Calculated properties

Within DFT-PBE, Tb3Sc2Mn9Si7 (Pm) is found to have a lattice constant a of 9.684 Å, a lattice constant b of 4.040 Å, a lattice constant c of 9.699 Å and a β of the conventional cell of 119.6 °.
HfZr2CoNi2Al3 (Amm2) (+1% biaxial strain in the (001) plane) was studied in DFT-r2SCAN, where its lattice constant a equals 3.547 Å, its lattice constant b equals 11.87 Å, its lattice constant c equals 6.753 Å, its density equals 7.220 g/cm³, its mean distance to the nearest neighbour equals 2.562 Å and its shortest distance from Al to its first shell of neighbours equals 2.439 Å.
CaMnSb2 (P4/nmm) was studied in DFT-r2SCAN, where its lattice constant a equals 4.335 Å, its lattice constant c equals 11.12 Å, its density equals 5.379 g/cm³, its mean distance to the nearest neighbour equals 2.971 Å, its shortest distance from Sb to its first shell of neighbours equals 2.754 Å and its longest distance from Sb to its first shell of neighbours equals 3.308 Å. Experimentally, CaMnSb2 (SrZnSb2 type, Pnma) has a density of 5.43 g/cm³ (single crystal, X-ray density, X-ray diffraction).
TaMn2Ga (P4/mmm) ((001) biaxial strain, ε = +2.4%) was studied in DFT-PBEsol, where its lattice constant a equals 4.168 Å, its lattice constant c equals 3.059 Å, its density equals 11.27 g/cm³, its mean distance to the nearest neighbour equals 2.585 Å, its shortest distance from Ta to its first shell of neighbours equals 2.585 Å and its longest distance from Ta to its first shell of neighbours equals 3.059 Å.
Within r2SCAN+D3(BJ), molybdenum(IV) telluride (P21/m) (under 2 GPa) is found to have a lattice constant a of 6.309 Å, a lattice constant b of 3.482 Å, a lattice constant c of 13.37 Å, a density of 7.961 g/cm³, a mean distance to the nearest neighbour of 2.721 Å and a shortest distance from Te to its first shell of neighbours of 2.688 Å. Experiment gives MoTe2 (1T' monoclinic, P21/m) a = 6.339, b = 3.466, c = 13.844 Å (X-ray diffraction, on the paper's own axes). Experiment gives MoTe2 (β, monoclinic, P21/m) at ambient pressure a density of 7.67 g/cm³.
RhCo6 (C2/m) was studied in DFT-PBEsol, where its lattice constant a equals 10.73 Å, its lattice constant b equals 2.516 Å, its lattice constant c equals 6.097 Å, its density equals 9.886 g/cm³, its mean distance to the nearest neighbour equals 2.433 Å and its β of the conventional cell equals 111.3 °.
ScAg2BiS4 (P2/m) was studied in DFT-r2SCAN, where its lattice constant a equals 6.714 Å, its lattice constant b equals 3.891 Å, its lattice constant c equals 6.849 Å, its density equals 5.934 g/cm³, its mean distance to the nearest neighbour equals 2.691 Å and its β of the conventional cell equals 110.7 °.
Within DFT-r2SCAN, TaCu3Al2 (P63/mmc) is found to have a lattice constant a of 4.114 Å, a lattice constant c of 11.14 Å, a density of 8.659 g/cm³ and a mean distance to the nearest neighbour of 2.494 Å.
UFe2P2 (P4/nmm) ((001) biaxial strain, ε = +1%) was studied in DFT-PBEsol, where its lattice constant a equals 3.900 Å, its lattice constant c equals 8.738 Å, its density equals 10.29 g/cm³, its mean distance to the nearest neighbour equals 2.349 Å, its shortest distance from U to its first shell of neighbours equals 2.913 Å and its longest distance from U to its first shell of neighbours equals 3.373 Å.
Within DFT-HSE06, Cu4Ge2TeSSe4 (Cm) ((010) biaxial strain, ε = -3%) is found to have a lattice constant a of 6.674 Å, a lattice constant b of 12.12 Å, a lattice constant c of 12.67 Å, a density of 5.669 g/cm³, a mean distance to the nearest neighbour of 2.351 Å and a shortest distance from Te to its first shell of neighbours of 2.523 Å.
Within HSE06+D3, S (P3221) (at 0.5 GPa) is found to have a lattice constant a of 7.773 Å, a lattice constant c of 4.316 Å, a density of 2.122 g/cm³, a mean distance to the nearest neighbour of 2.040 Å, a shortest distance from S to its first shell of neighbours of 2.037 Å and a longest distance from S to its first shell of neighbours of 2.044 Å. As measured, S (rhombic α, Fddd) at ambient pressure has a density of 2.07 g/cm³ (293 K).
Within DFT-r2SCAN, Lu3PBi2 (P-3m1) ((0001) biaxial strain, ε = -2.25%) is found to have a lattice constant a of 4.093 Å, a lattice constant c of 10.71 Å, a density of 10.40 g/cm³, a mean distance to the nearest neighbour of 2.916 Å, a shortest distance from P to its first shell of neighbours of 2.797 Å and a longest distance from P to its first shell of neighbours of 2.797 Å.
InGaNSb (P3m1) (at 3 GPa) was studied in DFT-r2SCAN, where its lattice constant a equals 3.377 Å, its lattice constant c equals 15.99 Å, its density equals 6.735 g/cm³, its mean distance to the nearest neighbour equals 2.319 Å, its shortest distance from Ga to its first shell of neighbours equals 1.884 Å and its longest distance from Ga to its first shell of neighbours equals 2.048 Å.
Within DFT-r2SCAN, LaNiCuSi2 (P4/nmm) is found to have a lattice constant a of 4.115 Å, a lattice constant c of 9.744 Å, a density of 6.388 g/cm³, a mean distance to the nearest neighbour of 2.536 Å, a shortest distance from Cu to its first shell of neighbours of 2.449 Å and a longest distance from Cu to its first shell of neighbours of 2.449 Å.
Within DFT-PBEsol, WMn2AlB4 (Pmmm) is found to have a lattice constant a of 2.976 Å, a lattice constant b of 3.015 Å, a lattice constant c of 8.073 Å, a density of 8.344 g/cm³ and a mean distance to the nearest neighbour of 1.962 Å.
Within DFT-r2SCAN, Sr3MoO6 (C2/m) is found to have a lattice constant a of 10.09 Å, a lattice constant b of 5.898 Å, a lattice constant c of 5.994 Å, a density of 5.076 g/cm³, a mean distance to the nearest neighbour of 2.096 Å and a β of the conventional cell of 123.5 °.
Within DFT-r2SCAN, Au5Al (P4/mmm) ((001) biaxial strain, ε = -0.8%) is found to have a lattice constant a of 3.456 Å, a lattice constant c of 8.566 Å, a density of 16.42 g/cm³, a mean distance to the nearest neighbour of 2.771 Å, a shortest distance from Au to its first shell of neighbours of 2.693 Å and a longest distance from Au to its first shell of neighbours of 3.456 Å.
Within DFT-r2SCAN, In4NAs3 (P3m1) (+2% [0001] uniaxial strain) is found to have a lattice constant a of 4.105 Å, a lattice constant c of 13.85 Å, a density of 5.733 g/cm³, a mean distance to the nearest neighbour of 2.467 Å, a shortest distance from N to its first shell of neighbours of 2.177 Å and a longest distance from N to its first shell of neighbours of 2.428 Å.
Within DFT-PBEsol, a sheet of TaPtSe2Te2 is found to have a lattice constant a of 3.636 Å, a lattice constant b of 6.110 Å, a mean distance to the nearest neighbour of 2.584 Å and a height between the outermost atoms of 3.715 Å.
Within DFT-PBEsol, ordered MnP0.25As0.75 (Pm) is found to have a lattice constant a of 5.336 Å, a lattice constant b of 3.297 Å, a lattice constant c of 5.924 Å, a density of 7.574 g/cm³, a mean distance to the nearest neighbour of 2.306 Å and a β of the conventional cell of 90.06 °.
Within DFT-r2SCAN, Pb3Sn2Se5 (I4/mmm) (+1% biaxial strain in the (001) plane) is found to have a lattice constant a of 4.371 Å, a lattice constant c of 30.54 Å, a density of 7.138 g/cm³, a mean distance to the nearest neighbour of 3.019 Å, a shortest distance from Se to its first shell of neighbours of 2.990 Å and a longest distance from Se to its first shell of neighbours of 3.138 Å.
Within DFT-r2SCAN, ZrTiZnGa (I-4m2) ((001) biaxial strain, ε = -2.4%) is found to have a lattice constant a of 4.078 Å, a lattice constant c of 7.985 Å, a density of 6.856 g/cm³, a mean distance to the nearest neighbour of 2.854 Å, a shortest distance from Ga to its first shell of neighbours of 2.854 Å and a longest distance from Ga to its first shell of neighbours of 2.884 Å.
Ti5VSn2O2 (Amm2) (at 6 GPa) was studied in DFT-r2SCAN, where its lattice constant a equals 8.149 Å, its lattice constant b equals 3.094 Å, its lattice constant c equals 11.23 Å, its density equals 6.567 g/cm³, its mean distance to the nearest neighbour equals 2.203 Å and its shortest distance from O to its first shell of neighbours equals 2.052 Å.
B-tantalum(V) oxide (-3% [100] uniaxial strain) was studied in DFT-HSE06, where its lattice constant a equals 12.43 Å, its lattice constant b equals 4.920 Å, its lattice constant c equals 5.572 Å, its density equals 8.843 g/cm³, its mean distance to the nearest neighbour equals 1.880 Å and its shortest distance from Ta to its first shell of neighbours equals 1.826 Å. As measured, Ta2O5 (C2/c) has a = 12.785, b = 4.854, c = 5.528 Å (X-ray powder diffraction, on the paper's own axes). As measured, unstrained Ta2O5 (tetragonal (high)) has a density of 8.5 g/cm³.